First-principles data

With r2SCAN+rVV10, we obtain for MnTeS (P3m1) a volume of 22 Å³/atom.

With r2SCAN, we obtain for potassium lithium iridium oxide (K3LiIr2O9) (P6_3/mmc) a volume of 13 Å³/atom.

With r2SCAN, we obtain for rubidium gallium oxide (Rb2Ga4O7) (P-31m) a volume of 12 Å³/atom.

With r2SCAN+rVV10, we obtain for Tm2H2BrCl3 (P3m1) a volume of 19 Å³/atom.

Calculations on RhSn intermetallic (P6/mmm) with r2SCAN yield a volume of 19 Å³/atom. Experimentally, RhSn (P213) has a volume of 16.90 Å³/atom (diffraction).

Calculations on Ba5Ga2Al3Sn intermetallic (P-6m2) with r2SCAN yield a volume of 32 Å³/atom.

Calculations on cesium lithium hafnium antimonide (Cs2LiHfSb2) (Ibam) with r2SCAN+rVV10 yield a volume of 36 Å³/atom.

Calculations on La2Pt3InAl4 intermetallic (P-4m2) with r2SCAN yield a volume of 20 Å³/atom.

With r2SCAN, we obtain for Ag6Au5Zn intermetallic (Immm) a volume of 17 Å³/atom.

Calculations on Ca2Mn2N3 (C2/m) with r2SCAN yield a volume of 13 Å³/atom.

With r2SCAN, we obtain for Cu3GeS4 (Pmn2_1) a volume of 18 Å³/atom. In experiments on Cu3GeS4 (C2/c), the volume is 28.57 Å³/atom (296 K, diffraction).

Calculations on Y6Ir5Al7 intermetallic (P6_3/mcm) with r2SCAN yield a volume of 18 Å³/atom.

With r2SCAN, we obtain for V6FeRh intermetallic (Cmmm) a volume of 13 Å³/atom.

With r2SCAN, we obtain for europium magnesium nickel germanide (EuMgNi2Ge2) (P-3m1) a volume of 17 Å³/atom.

With r2SCAN+U, we obtain for U2ClF6 (C2/m) a volume of 16 Å³/atom.

With r2SCAN, we obtain for yttrium gold germanide (Y3Au7Ge4) (C2/m) a volume of 20 Å³/atom.

With r2SCAN+U, we obtain for scandium gallium vanadium oxide (Sc2GaVO6) (R3) a volume of 11 Å³/atom.

Calculations on barium indium silicide (Ba4In3Si) (Pmm2) with r2SCAN yield a volume of 39 Å³/atom.

With r2SCAN, we obtain for sodium tetrafluoroscandate (P3_1) a volume of 12 Å³/atom.

With r2SCAN, we obtain for scandium tin oxide (Sc2SnO) (Pnma) a volume of 19 Å³/atom.

Calculations on Tl4SeIF (P2_1/m) with r2SCAN+rVV10 yield a volume of 30 Å³/atom.

With r2SCAN, we obtain for YZn12 (I4/mmm) a volume of 15 Å³/atom. Experimentally, it has a volume of 15.73 Å³/atom (diffraction).

Calculations on C30H36B2O4 (P-1) with r2SCAN+rVV10 yield a volume of 8 Å³/atom.

With r2SCAN, we obtain for Pd4Cu4Au3 intermetallic (Immm) a volume of 14 Å³/atom.